Simulation summary

## Ta4WCN4 [P3m1]
PBEsol results
formation energy: -0.96 eV per atom

## ReSnS2Se2 [P3m1]
r2SCAN+rVV10 results
remark: doubtful: it includes the strain energy of another functional's geometry
formation energy: -0.18 eV per atom

## WSnAg2S6 [R3]
r2SCAN results
remark: doubtful: it includes the strain energy of another functional's geometry
formation energy: -0.25 eV per atom

## PbV2Ge [Pmmm]
WC results
remark: doubtful: it includes the strain energy of another functional's geometry
formation energy: 0.40 eV per atom

## Mg4Cl5F3 [P-43m]
r2SCAN results
formation energy: -2.30 eV per atom

## HfZrTi2O8 [Pm]
MACE-MPA-0 (machine-learned potential) results
formation energy: -3.36 eV per atom

## HfSi2C3 [P63mc]
PBEsol results
formation energy: -0.08 eV per atom

## Co4MoNb [F-43m]
AM05 results
remark: doubtful: it includes the strain energy of another functional's geometry
formation energy: -0.12 eV per atom

## karrooite (MgTi2O5) [Cmcm]
MACE-MPA-0 (machine-learned potential) results
formation energy: -3.16 eV per atom
expt.: formation enthalpy -2509 kJ/mol (298 K, NIST-JANAF thermochemical tables)

## gallium monosulfide [P-6m2]
PBE results
remark: doubtful: it includes the strain energy of another functional's geometry
formation energy: -0.64 eV per atom
expt.: GaS (P63/mmc): formation enthalpy -46.4 kcal/mol (298 K, combustion calorimetry)

## LiLaSn2O6 [P4/mmm]
TPSS results
remark: doubtful: it includes the strain energy of another functional's geometry
formation energy: -2.16 eV per atom

## MoNbSi4 [Cmmm]
PBE results
formation energy: -0.47 eV per atom